How well do first-principles methods describe Li2MgSnSe4 (Pmn21)?

Band gap
- calculated, r2SCAN+rVV10: 2.11 eV
- calculated, HSE06: 2.64 eV
- calculated, QSGW with the vertex: 3.53 eV
- measured: 2.62 eV (orthorhombic diamond-like, powder, 300 K, UV-vis-NIR diffuse reflectance)